Simulation summary

At the DFT-HSE06 level, AuCl (I41/amd) shows a volume of 28.8 Å³/atom.
At the r2SCAN+D4 level, Nb2I7Cl (Cc, no. 9) shows an energy above competing phases of 7 meV/atom.
According to r2SCAN+rVV10, Na2Sn3Br8 (C2/m) has a net magnetic moment of 0.00 μB/atom.
At the DFT-r2SCAN level, PaCl4 (protactinium(IV) chloride) (I41/amd, no. 141) shows a theoretical band gap of 0.87 eV.
According to DFT-r2SCAN, LaRu2B2 (I4/mmm) has a theoretical band gap of 0.00 eV.
According to DFT-r2SCAN, CsCl-type LiPd (Pm-3m) has a density of 7.26 g/cm³, an energy above competing phases of 23 meV/atom, a cohesive energy of 3.23 eV/atom and a states at Fermi level of 0.28 per eV per atom.
In experiments on AlSb (F-43m), the formation enthalpy is -50.2 kJ/mol. According to r2SCAN+rVV10, AlSb (aluminium antimonide) (I-43d, no. 220) has a formation energy of -0.05 eV/atom.
When NaLuS2 (R-3m) is measured, the volume is 21.69 Å³/atom (300 K, diffraction). According to DFT-r2SCAN, NaLuS2 (sodium lutetium sulfide) (P-3m1, no. 164) has a volume of 22.0 Å³/atom.
According to DFT-r2SCAN, KCu(CO3)2 (R-3) has a volume of 11.9 Å³/atom.
At the DFT-r2SCAN level, Na2ZnCl4 (sodium tetrachlorozincate) (Fd-3m, no. 227) shows a volume of 23.3 Å³/atom.
At the DFT-PBE level, SnMn2LiSe4 (I-42m, no. 121) shows a largest atomic moment of 3.96 μB, a magnetisation of 0.00 T, a size of the spin polarisation at Fermi level of 0.0 % and a lead of parallel spins over the best other order of -26 meV per magnetic atom.
At the DFT-r2SCAN level, GaGdLi (P-62m, no. 189) shows a net magnetic moment of 0.00 μB/atom.